Calculated properties

compound, space group, system, observed, method, remark, average volume per atom [Å³/atom]
FeCoPdNi, "Pmmm, #47", (100) plane strained biaxially by -3%, -, PBEsol, -, 11.5
WMoS₂Se₂, "P6̄m2, #187", (0001) plane strained biaxially by -3%, -, PBE+D3(BJ), -, 17.6
Cs₂MoLiF₆, "Fm3̄m, #225", -, -, MACE-MPA-0 (machine-learned potential), -, 17.8
GeHfO3, Pm-3m, -, -, LDA, -, 13.1
MgCdSTe, P3m1, -, -, r²SCAN, -, 29.1
RuN, "F4̄3m, #216", -, -, r²SCAN, -, 11.7
Ag2Nb3S6Te, Amm2, -, -, r²SCAN+rVV10, -, 19.6
RbTl₂Bi, "Fm3̄m, #225", -, -, LDA, -, 31.8
trigonal Te, P3121, +0.8% biaxial strain in the (0001) plane, unstrained Te (P3221): volume = 33.77 Å³/atom (diffraction), r²SCAN+D3(BJ)-ATM, -, 35.1
ZrNbTi2Si4, Pmm2, -, -, PET-OMat-S (machine-learned potential), -, 16.1
SiC, P-6m2, -, SiC (R3m): volume = 10.33 Å³/atom (diffraction), LDA, -, 13.1
KBiHf₂O₆, "Pmm2, #25", -, -, SCAN, -, 13.9
InAlAsSb, "R3m, #160", (0001) plane strained biaxially by -1.2%, -, PBE, -, 29.3
ZrBr, R-3m, +0.8% biaxial strain in the (0001) plane, unstrained ZrBr (R-3m): volume = 24.86 Å³/atom (diffraction), vdW-DF-cx, -, 24.6
antifluorite Li2Se, Fm-3m, -, volume = 18.05 Å³/atom (diffraction), PET-OMAD-S (machine-learned potential), -, 17.5
α-Ta₅Si₃, -, (001) plane strained biaxially by +0.5%, unstrained Ta5Si3 (I4/mcm): volume = 15.44 Å³/atom (diffraction), LDA, -, 15.5
W2CrAlN2, P4mm, -1.5% biaxial strain in the (001) plane, -, PBE, -, 11.5
Fe₂Pt₃Co₃, "P4mm, #99", -, -, EAM (force field), -, 12.4
Nb₃Rh, "Pm3̄n, #223", -, volume = 16.73 Å³/atom (diffraction), PET-OMAD-S (machine-learned potential), -, 16.7
Ta₂O₅, "I4/mmm, #139", -, Ta2O5 (Pmmm): volume = 12.73 Å³/atom (diffraction), PBEsol, -, 18.8
Mo₄SSe₄Te₃, "P3m1, #156", (0001) plane strained biaxially by +3%, -, PET-OMat-S+D3(BJ) (machine-learned potential), -, 21.9
ZrSiS, "P4/nmm, #129", -, volume = 16.95 Å³/atom (diffraction), r²SCAN, -, 17.1
Ru₅Ir, "R32, #155", -, -, r²SCAN, -, 13.7
CoCu, "P6₃/mmc, #194", -, -, SevenNet-0 (machine-learned potential), -, 11.4
SnC, "P6₃mc, #186", -, -, PBEsol, -, 15.9
MnVAsP, "P3m1, #156", pressure: 4.5 GPa, -, PBEsol, -, 13.1
Heusler LuCu₂In, "Fm3̄m, #225", -, volume = 17.24 Å³/atom (diffraction), PET-OMAD-S (machine-learned potential), -, 16.9
stannite Cu2CdSnSe4, I-42m, -2.4% biaxial strain in the (001) plane, unstrained Cu2CdSnSe4 (I-42m): volume = 24.26 Å³/atom (diffraction), PBE+D3(BJ), -, 24.3
NaCuH₂O₂, "P4̄m2, #115", -, -, PBE, -, 10.3
3R-MoSSe, -, -, -, PBE+D3(BJ), -, 18.3
MnFeNi₂, "I4̄m2, #119", uniaxial strain ε = +0.75% along [100], -, MEAM (force field), not the ground state, 11.6
AlCl3, C2/m, at 2 GPa, AlCl3 (C2/m) at ambient pressure: volume = 22.09 Å³/atom (diffraction), PBE+D3(BJ), -, 20.6